In2Ga3AlAs6 (P1), -1.2% biaxial strain in the (001) plane by PBE -> computed band gap E_g 0.36 eV
NbTaYLaO8 (P2) by PBEsol -> electron band mass 2.10 m_0
Zn2NiTi (Fm-3m) by PW91 -> electronic density of states near the Fermi level (within about 0.2 eV) 0.507 states/eV per atom, mean Fermi velocity ⟨v_F⟩ 2.888 10⁵ m/s
ferroelectric lithium metaniobate, Cc input geometry by PBEsol (remark: doubtful: it includes the strain energy of another functional's geometry) -> ΔE (vs. R-3c phase) -32.90 meV atom⁻¹
AgMnSnO4 (Pmc21) by PBE+U -> net magnetic moment μ 0.00 μ_B/atom
infinite-layer CuCaO2, (100)-plane biaxial strain: -4.5% by MS2 -> computed band gap E_g 0.00 eV [measured: unstrained CuCaO2 (P4/mmm): band gap = 1.5 eV]
Pb2SnTiO6 (P4/mmm), at 12 GPa by PBEsol -> computed band gap E_g 1.75 eV
ScAlN2 (R3m) by PET-OMAD-S (machine-learned potential) -> compression modulus 163 GPa
VLiF4 (I4_1md) by PBE -> net magnetic moment μ 0.33 μ_B/atom
MoTa5N6 (P-6m2), (0001)-plane biaxial strain: -1.2% by PET-MAD-S 1.6 (machine-learned potential) -> volume 10.4 Å³/atom
AlInN2 (P3m1) by MACE-MPA-0+D3(BJ) (machine-learned potential) -> compression modulus 161 GPa
tungsten monophosphide (WP) (P-6m2) by MACE-MPA-0 (machine-learned potential) -> volume 14.4 Å³/atom [measured: WP (Pnma): volume = 14.39 Å³/atom (diffraction)]
Mo3TaAs4 (P-6m2) by PET-MAD-S 1.6 (machine-learned potential) -> volume 16.5 Å³/atom
InB2AlN4 (P-4m2) by MACE-MPA-0 (machine-learned potential) -> single-crystal elastic constant C44 112.0 GPa, Poisson's ratio (Voigt–Reuss–Hill average) 0.287, longitudinal wave velocity of the polycrystalline aggregate 8.604 km s⁻¹, transverse wave speed c_T in a polycrystalline solid 4.700 km s⁻¹, Debye characteristic temperature from elastic data 746.1 K
titanium orthosilicate (TiSiO4) (P-3m1), under an applied pressure of 8 GPa by LDA -> harmonic average of the effective mass of holes over crystal directions 1.028 m_0
Sn2Ge2SSe3 (Pm), (001)-plane biaxial strain: -3% by PBEsol0 -> computed band gap E_g 1.03 eV
NiPtCo6 (P-6m2), +2% strain applied along the [11-20] axis by PBEsol -> lattice parameter a 5.027 Å, c-axis length 4.015 Å, ρ 11.32 g cm⁻³, nearest-neighbor distance averaged over all atoms 2.445 Å, minimum distance from Ni to its nearest neighbors 2.485 Å, maximum first-shell bond length around nickel 2.566 Å
Al3PAs2 (P3m1), on the lattice of Ga3PAs2 by HSEsol -> computed band gap E_g 1.96 eV
AlGa3N4 (P3m1), (10-10)-plane biaxial strain: +1% by PBEsol -> volume 11.3 Å³/atom
GeSi2O6 (C2), (010) biaxial strain, ε_∥ = +3.6%, ε_⊥ = 0 by PBEsol -> computed band gap E_g 4.11 eV
MoSiC2 (P3m1), P3m1 chemical order, 38% hetero-pairs by PET-MAD-S 1.6 (machine-learned potential) -> Hill shear modulus 92.20 GPa, Hill-averaged Young's modulus 241.8 GPa, single-crystal elastic constant C11 354.7 GPa, single-crystal elastic constant C12 127.6 GPa, single-crystal elastic constant C13 130.4 GPa, single-crystal elastic constant C33 448.4 GPa
MoWTe2S2, atomically thin sheet, +2.4% in-plane biaxial strain by PBE -> nearest-neighbor distance averaged over all atoms 2.559 Å, thickness between the outermost atoms 3.418 Å, minimum distance from S to its nearest neighbors 2.385 Å, maximum first-shell bond length around sulfur 2.426 Å
WTiSi2 (Pmc21), +3% biaxial strain in the (001) plane by LDA -> electronic density of states near the Fermi level (within about 0.2 eV) 0.709 states/eV per atom
Zn2Cd2MgTe5 (Imm2), (001) biaxial strain, ε_∥ = +2%, ε_⊥ = 0 by PBEsol -> electron band mass 0.08 m_0